Computed values

SrPbZrRuO6 (space group I-4) | PBEsol | magnetization M 0.20 μB/atom
Cs2InNiF6 (space group Fm-3m) | r2SCAN | magnetization M 0.10 μB/atom
FeCoPtNi (space group Pmmm) | PBEsol | magnetization M 1.41 μB/atom [measured: FeCoPtNi (alloy, Fm-3m): saturation moment per atom 1.452 μB (50 K, isothermal magnetization)]
NbMnSi (space group P-62m) | vdW-DF-cx | magnetization M 0.21 μB/atom
Na2Cu2TeO6 (space group C2/m), +0.5% uniaxial strain along [001] | PBEsol | magnetization M 0.00 μB/atom
Ba2CoWS6 (space group Fm-3m), at 8 GPa | PBE | magnetization M 0.11 μB/atom
calcite-type FeBO3 (space group R-3c) | LDA | magnetization M 0.00 μB/atom
corundum-type Cr2O3 | BLYP | magnetization M 0.00 μB/atom
TiVO4 (space group Imm2) | PBE | magnetization M 0.17 μB/atom
Fe3Ge (space group Pm-3m), -1.5% uniaxial strain along [110] | PBE | magnetization M 1.57 μB/atom [measured: unstrained Fe3Ge (cubic, Pm-3m): saturation moment per atom 1.65 μB]
SrFe2Bi2 (space group I4/mmm) | PBEsol | magnetization M 0.99 μB/atom
Y4FeGa6Ge6 (space group Im-3m) | PBE | magnetization M 0.00 μB/atom
MnFe2 (space group Fmmm), +4.5% shear strain between [001] and [100] | LAK | magnetization M 2.83 μB/atom
VSn3S4Se4 (space group P-3m1) | LDA | magnetization M 0.09 μB/atom
TiReS2Se2 (space group P-6m2), -0.75% biaxial strain in the (0001) plane | LAK (remark: doubtful) | magnetization M 0.17 μB/atom
CsCrS2 (space group R-3m) | PW91+U | magnetization M 0.75 μB/atom